[PBE+D3(BJ)] HfPbNP in R3m, atomically thin sheet, 2 layers (remark: doubtful): work function = 4.99 eV
[WC] rhombohedral Bi in R-3m, (11-20) surface, 11.5 Å film: surface energy = 0.47 J/m² [measured: Bi (phase not stated): mean surface energy = 0.55 J/m² (523 K)]
[PET-OMAD-S+D3(BJ) (machine-learned potential)] MoSeTe in P63mc, atomically thin sheet, 2 layers: cleavage energy = 1.05 J/m²
[PBE] W4S3O5, neutral oxygen vacancy defect (site 3 of 4) in a sheet, 36-atom cell (remark: doubtful): ionization potential = 5.13 eV
[HSE06] ScInN2 in P4/mmm, (110) surface, 6.8 Å film: ionization potential = 4.13 eV
[r2SCAN] CdSm in Pm-3m: density of states within about 0.2 eV of the Fermi level = 3.688 states/eV per atom, mean Fermi velocity = 0.993 10⁵ m/s, spin polarisation near the Fermi level = 83.95 %, largest spin moment on one atom = 5.417 μB
[HSE06@PBE] Zn2Na2S3 in P21/c, (010) surface plane, 10.6 Å film: calculated band gap = 3.46 eV [measured: bulk Zn2Na2S3 (C2/c): band gap = 3.6 eV (powder, diffuse reflectance)]
[PBEsol] Al4NiCoRu2 in R-3m, neutral cobalt-on-ruthenium antisite defect, 32-atom cell (remark: doubtful: the average over energy may be far from the value at the Fermi level itself, and can even change the other way): density of states within about 0.4 eV of the Fermi level = 0.308 states/eV per atom
[PBEsol] ZnSiN2 (zinc silicon nitride) in R3m, aluminum incorporated on the silicon sublattice, 1 in 7: calculated widest gap near the Fermi level = 1.054 eV, calculated gap between filled and empty levels = 0.000 eV
[PBEsol] Sn2GeSSe5, Sb substituting for Sn (next to 2 S and 4 Se) in a sheet, 1 in 6 (remark: doubtful): calculated widest gap near the Fermi level = 0.252 eV
[PBE+D4] ordered In0.5Ga0.5Te, neutral indium vacancy defect in a sheet, 36-atom cell (remark: doubtful): work function = 4.70 eV
[PBE+D3(BJ)] CdGeI4 in Pm, sheet, 1 layer: cleavage energy = 0.22 J/m²
[PET-OMat-S (machine-learned potential)] AlInSc3N5 in Imm2, (010) surface plane, 9.0 Å film: surface energy = 0.91 J/m²
[PBEsol] PdCoSi2 in P21: formation energy = -0.52 eV per atom
[LDA] nisbite (nickel diantimonide), (010) surface plane, 6.3 Å film: work function = 4.49 eV
[SevenNet-0 (machine-learned potential)] spinel CrTiCuS4 in Imma: volume = 17.7 Å³ per atom
[HSE06@PBE] PTeAsSe2 in Cm (remark: doubtful: the step to a band edge, which was taken from another method's bands, may not hold here): calculated band gap = 0.46 eV
[PBE] BaPbBiSbS6 in Cm: formation energy = -0.58 eV per atom
[BLYP] CuAl2-type iron hemiboride, (101) surface plane, 8.0 Å film (remark: doubtful: it includes the strain energy of another functional's geometry): surface energy = 1.83 J/m²
[PET-OMAD-S (machine-learned potential)] Nb2SiC in P4/mmm: lowest optical phonon at the zone centre (negative if imaginary) = -131.5 cm⁻¹
[PBE] CoMgO2 in Pmn21, (100) surface plane, 9.8 Å film (remark: not the ground state): electron affinity = 3.65 eV
[PBEsol] willemite-II Si3N4 in I-43d, neutral N vacancy, 28-atom cell: mean outward shift of the defect site's first shell of neighbours = -0.063 Å, largest shift of a host atom = 0.079 Å
[r²SCANh] KFeSe2 in C2/c: calculated widest gap near the Fermi level = 1.955 eV, calculated gap between filled and empty levels = 1.955 eV, largest spin moment on one atom = 3.530 μB [measured: ordered moment = 3 μB (powder, for Fe, neutron diffraction)]
[PET-MAD-S 1.6 (machine-learned potential)] AgNa4Cl3Br2 in Immm: formation energy = -1.73 eV per atom